- VO(AsO$_4$) [Cc]: r2SCAN+U volume per atom 12.5 Å³ per atom; vs observed: VO(AsO4) (P21/c): volume = 11.92 Å³/atom (298 K, diffraction)
- Cu$_4$Zn$_3$As$_2$ [I4/mmm]: r2SCAN+D4 volume per atom 14.0 Å³ per atom
- Ba$_2$MgF$_6$ [P-3m1]: r2SCAN0 volume per atom 14.1 Å³ per atom
- Nb$_4$C$_3$S$_2$ [P-3m1]: r2SCAN+rVV10 volume per atom 13.7 Å³ per atom
- Hf2TaBe2Ge2 [Immm]: r²SCAN volume per atom 15.0 Å³ per atom
- Sc$_2$VMoC$_4$ [P6$_3$/mmc]: r²SCAN volume per atom 10.9 Å³ per atom
- Mn$_2$Ge [P6$_3$/mmc]: r²SCAN volume per atom 14.4 Å³ per atom
- ordered LiIn$_{0.5}$Al$_{0.5}$ [R-3m]: r²SCAN volume per atom 17.8 Å³ per atom
- Tb3HfS6 [P21/m]: r2SCAN+rVV10 volume per atom 20.3 Å³ per atom
- V$_7$S$_{13}$ [R3]: r²SCAN volume per atom 17.8 Å³ per atom
- Zr$_4$O$_5$N$_2$ [I4cm]: r²SCAN volume per atom 11.9 Å³ per atom
- InGaAsTe [R3m]: r²SCAN volume per atom 24.0 Å³ per atom
- CrZrV$_2$O$_6$ [R3]: r²SCAN volume per atom 10.8 Å³ per atom
- PdPtCd$_2$ [P4/mmm]: r²SCAN volume per atom 16.9 Å³ per atom
- Hg$_2$Ge$_2$O$_7$ [Fd-3m]: r2SCAN+rVV10 volume per atom 11.2 Å³ per atom
- Al$_5$O$_3$N$_3$ [Pmm2]: r²SCAN volume per atom 11.3 Å³ per atom
- Cs4CuCdSnAs [Pmma]: r²SCAN volume per atom 41.2 Å³ per atom
- InGa$_{12}$AlN$_{14}$ [R3]: r²SCAN volume per atom 11.6 Å³ per atom
- Li$_2$C$_9$Br [P-3m1]: r²SCAN volume per atom 11.8 Å³ per atom
- Li$_6$RhH$_8$ [Fm-3m]: r²SCAN volume per atom 8.6 Å³ per atom
- Pr2Cu2O5 [Pbam]: r2SCAN+U volume per atom 12.4 Å³ per atom
- FeVO$_4$ [I4$_1$md]: r2SCAN+U volume per atom 10.1 Å³ per atom; vs observed: FeVO4 (Cmcm): volume = 11.86 Å³/atom (diffraction)
- KPbO$_3$ [Pm-3m]: r2SCAN+rVV10 volume per atom 15.3 Å³ per atom
- CaVO$_2$ [R-3m]: r2SCAN+U volume per atom 11.6 Å³ per atom
- MnRuAl$_2$ [Fm-3m]: r²SCAN volume per atom 13.6 Å³ per atom
- rutile HfO$_2$ [P4$_2$/mnm]: PBE0 volume per atom 12.6 Å³ per atom; vs observed: HfO2 (P21/c): volume = 11.53 Å³/atom (diffraction)
- NbGeAs [P4/nmm]: r²SCAN volume per atom 17.0 Å³ per atom
- Sr$_2$AgCu$_2$V$_3$O$_{12}$ [I4$_1$/a]: r2SCAN+U volume per atom 12.8 Å³ per atom
- HfW$_2$O$_8$ [P2$_1$3]: r2SCAN+U volume per atom 17.6 Å³ per atom
- LiGaO$_2$ [P4$_1$2$_1$2]: r²SCAN volume per atom 11.1 Å³ per atom; vs observed: LiGaO2 (Pna21): volume = 10.75 Å³/atom (diffraction)
- LaPrGd$_2$Cu$_2$TiO$_{10}$ [P2$_1$]: r2SCAN+U volume per atom 12.6 Å³ per atom
- Li$_5$Sr$_2$Mg$_2$O$_2$F$_9$ [P2$_1$/m]: r²SCAN volume per atom 11.0 Å³ per atom